DFT results

## RuMn₃S₆ [R3̄, No. 148], neutral missing Mn atom (site 1 of 2), 30-site supercell, all Δμ = 0 relative to the elemental phases
DFT-HSE06 results
remark: not the ground state; doubtful: it includes the strain energy of another functional's geometry
formation energy: 2.29 eV

## W3Se2Te4 [P-6m2], Sb substituting for Se, 1 in 8
rVV10 results
substitution energy: 1.68 eV

## Zn₃WN₄ [Pmn2₁, No. 31], Cd-for-Zn substitution (site 2 of 2), on 1 of 12 sublattice sites
DFT-PBEsol results
substitution energy: 1.02 eV

## HgTl₂F₂ [I4/mmm, No. 139], neutral antisite Hg on the Tl sublattice, 25-site supercell, all Δμ = 0 relative to the elemental phases
optB88-vdW results
remark: doubtful: it includes the strain energy of another functional's geometry
formation energy: 1.77 eV

## LaRhNiGa₂ [P4/nmm, No. 129]
DFT-HSE06 results
remark: doubtful: it includes the strain energy of another functional's geometry
formation energy: -0.82 eV/atom

## CaPdNiAl₅ [Imm2, No. 44]
r2SCAN+rVV10 results
density of states within about 0.4 eV of the Fermi level: 0.328 states/eV per atom

## CsRbK₂PdPtTe₄ [P1, No. 1]
DFT-HSE06 results
density: 5.197 g/cm³
mean distance to the nearest neighbour: 3.049 Å
mean distance from Pt to its 4 nearest neighbours: 2.651 Å
mean distance from Pd to its 4 nearest neighbours: 2.658 Å

## ScB₄ [P4/mbm, No. 127], (100) face, film thickness 13.8 Å
v2-sregTM results
work function: 4.28 eV

## MoMnIrSi [F4̄3m, No. 216], (110) face, film thickness 4.2 Å
PBEsol+SOC results
remark: doubtful
density of states within about 0.2 eV of the Fermi level: 0.761 states/eV per atom
largest spin moment on one atom: 3.328 μB
largest orbital moment on one atom, in size: 0.038 μB

## CaLa₂Cu₄Si₄ [Immm, No. 71]
MS-B86bl results
density of states within about 0.4 eV of the Fermi level: 0.426 states/eV per atom

## InGaSSe [P3m1, No. 156], sheet, 4 ML
HSE06+D3 results
computed band gap: 1.74 eV

## BaCa₃Pd, (10-10) film, around 14 Å in thickness, indices relative to the ordered structure's axes
DFT-HSE06 results
work function: 2.53 eV

## Pd6Au5Al [Immm], neutral Pd vacancy (next to 1 Al, 7 Au and 5 Pd), 24-atom cell
optPBE-vdW results
density of states within about 0.4 eV of the Fermi level: 0.401 states/eV per atom

## Cu₂Ge₃O₈ [C2/m, No. 12], (100) face, film thickness 14.4 Å
DFT-HSE06 results
remark: not the ground state
computed band gap: 2.73 eV

## cubic perovskite strontium titanate
evGW@r2SCAN results
computed widest gap near the Fermi level: 3.311 eV
computed gap between filled and empty levels: 3.311 eV
lab value: band gap = 3.2 eV (powder, photoelectrochemical photocurrent spectrum)

## K₃HfTa₂O₉ [P3̄m1, No. 164], neutral missing K atom (site 1 of 2), 45-site supercell, all Δμ = 0 relative to the elemental phases
r2SCAN-L results
remark: doubtful: it includes the strain energy of another functional's geometry
formation energy: 4.76 eV

## ZrCr₆P₄ [P6̄m2, No. 187], neutral C interstitial defect, 33-site supercell, all Δμ = 0 relative to the elemental phases
MACE-MPA-0 (machine-learned potential) results
formation energy: 2.46 eV

## AuIn [Cmcm], (001) surface, 6.4 Å film
DFT-PBEsol results
work function: 4.40 eV

## Ti₂ZnAl₃ [Cmmm, No. 65], (100) face, film thickness 5.8 Å
vdW-DF3-opt1 results
computed band gap: 0.00 eV

## Na₂H₄AlO₄Cl [P4/nmm, No. 129], neutral Cl self-interstitial, calculated in a cell of 48 atoms
DFT-PBEsol results
net spin moment of the cell: 1 μB
largest spin moment on one atom: 0.320 μB

## Ni₃ZnAl₂ [P4/mmm, No. 123]
GAM results
density of states within about 0.4 eV of the Fermi level: 0.512 states/eV per atom

## ZrPtGa₂ [Pnma, No. 62], (001) face, film thickness 4.9 Å
DFT-r2SCAN results
density of states within about 0.2 eV of the Fermi level: 0.523 states/eV per atom

## WCoGe [P31m, No. 157]
DFT-HSE06 results
density of states within about 0.4 eV of the Fermi level: 0.456 states/eV per atom
spin polarisation near the Fermi level: -27.35 %
largest spin moment on one atom: 1.620 μB

## Cs2InCrI6 [Fm-3m], (110) surface, 16.6 Å film
DFT-r2SCAN results
remark: not the ground state
electron affinity: 4.99 eV